{"compound": "CsIBr2", "space_group": "R-3m", "method": "vdW-DF3-opt1", "cell volume per atom [A^3/atom]": 37.4}
{"compound": "Zr3VIn2C2", "space_group": "P3m1", "method": "MACE-MPA-0 (machine-learned potential)", "cell volume per atom [A^3/atom]": 17.2}
{"compound": "Cs5CuSb2", "space_group": "R-3m", "method": "r2SCAN", "cell volume per atom [A^3/atom]": 44.8}
{"compound": "Zr2ZnC", "space_group": "Cmcm", "method": "r2SCAN", "cell volume per atom [A^3/atom]": 16.4}
{"compound": "ordered Mg0.75Zn0.25O", "space_group": "P4/nmm", "method": "rigid-ion Morse (force field)", "cell volume per atom [A^3/atom]": 9.4}
{"compound": "Pt2NiSi4", "space_group": "R-3m", "method": "r2SCAN", "cell volume per atom [A^3/atom]": 14.9}
{"compound": "Pt5Al", "space_group": "Cmmm", "method": "PBEsol", "cell volume per atom [A^3/atom]": 14.7}
{"compound": "Mo2InGaO8", "space_group": "C2", "method": "r2SCAN", "cell volume per atom [A^3/atom]": 11.0}
{"compound": "CuGa2S3I", "space_group": "P1", "method": "PBEsol", "remark": "doubtful: it relaxed to a cell whose proportions differ from the given one's by over 8%", "cell volume per atom [A^3/atom]": 22.2}
{"compound": "Co2Ni2InSb", "space_group": "P-6m2", "method": "r2SCAN", "remark": "not the ground state; doubtful", "cell volume per atom [A^3/atom]": 13.9}
{"compound": "V2AlFe5", "space_group": "C222", "method": "PBEsol", "remark": "doubtful", "cell volume per atom [A^3/atom]": 11.5}
{"compound": "CaSr3Ni", "space_group": "Fmm2", "method": "PBEsol", "cell volume per atom [A^3/atom]": 39.5}
{"compound": "TiRh2Ge", "space_group": "I4/mmm", "method": "SG4", "cell volume per atom [A^3/atom]": 13.9}
{"compound": "ordered Mg2Si0.25Ge0.75", "space_group": "Pm-3m", "method": "PET-OMat-S (machine-learned potential)", "cell volume per atom [A^3/atom]": 21.8}
{"compound": "MgScPt", "space_group": "Pnma", "method": "r2SCAN+SOC", "cell volume per atom [A^3/atom]": 18.9}
{"compound": "MgZrSc5Sn", "space_group": "Amm2", "method": "LDA", "cell volume per atom [A^3/atom]": 21.6}
{"compound": "Y4Ru4Ga", "space_group": "C2/m", "method": "PBEsol", "cell volume per atom [A^3/atom]": 20.6}
{"compound": "A15 Nb3Ga", "space_group": "Pm-3n", "method": "LDA", "cell volume per atom [A^3/atom]": 16.4, "experimental value": "volume 17.21 Å³/atom (diffraction)"}
{"compound": "CaTi2In2Ga2", "space_group": "Imm2", "method": "HSE06", "cell volume per atom [A^3/atom]": 20.1}
{"compound": "GeTe2", "space_group": "P-3m1", "method": "r2SCAN+rVV10", "cell volume per atom [A^3/atom]": 27.2}
{"compound": "SrCu2Se2", "space_group": "P-3m1", "method": "MACE-MPA-0 (machine-learned potential)", "cell volume per atom [A^3/atom]": 21.5}
{"compound": "AlSiO3", "space_group": "P-31m", "method": "LDA", "cell volume per atom [A^3/atom]": 10.7}
{"compound": "PdAu4In", "space_group": "P-1", "method": "PET-OMat-S (machine-learned potential)", "cell volume per atom [A^3/atom]": 18.0}
{"compound": "Co4W2SiGe3", "space_group": "Amm2", "method": "LDA", "cell volume per atom [A^3/atom]": 12.7}
{"compound": "CuGePS", "space_group": "R3m", "method": "SevenNet-l3i5 (machine-learned potential)", "cell volume per atom [A^3/atom]": 19.1}
{"compound": "ScNi2Sb", "space_group": "P6_3/mmc", "method": "r2SCAN+rVV10", "cell volume per atom [A^3/atom]": 15.5}
{"compound": "In3GaAs2SbP", "space_group": "C2", "method": "r2SCAN", "cell volume per atom [A^3/atom]": 27.8}
{"compound": "Ag5Te2Se", "space_group": "C2/c", "method": "r2SCAN", "cell volume per atom [A^3/atom]": 26.2}
{"compound": "ZrNiBi", "space_group": "F-43m", "method": "HISS", "cell volume per atom [A^3/atom]": 19.8}
{"compound": "Ti3MoCu2", "space_group": "P4/mmm", "method": "r2SCAN+SOC", "cell volume per atom [A^3/atom]": 14.8}
{"compound": "ordered Ta1.5Nb1.5Mo", "space_group": "R-3m", "method": "PET-OMat-S (machine-learned potential)", "cell volume per atom [A^3/atom]": 17.5}
{"compound": "Ag8P", "space_group": "I4/mmm", "method": "PET-OMat-S (machine-learned potential)", "cell volume per atom [A^3/atom]": 17.6}